* NbTaS4, 2D slab: PW91 E_vac − EF 6.1 eV
* Ga2TeSe (P-6m2), -3% uniaxial strain along [1-100], other dimensions held: HSE06@PBE theoretical smallest direct gap 0.978 eV [lab value: GaTe0.5Se0.5 (alloy, monoclinic, C2/m): band gap = 1.8 eV (nanostructure, photoluminescence)]